Simulation summary

| Compound | Symmetry | Method | Result | observed |
|---|---|---|---|---|
| lambda-MnO2 | - | HSE06 | magnitude of the largest Mn magnetic moment within atomic spheres 2.70 Bohr magnetons | MnO2 (rutile, P42/mnm): ordered moment = 2.34 μB (for Mn, neutron scattering) |
| triclinic OTi | P1, no. 1 | HSE06 | magnitude of the largest Ti magnetic moment within atomic spheres 0.71 Bohr magnetons | - |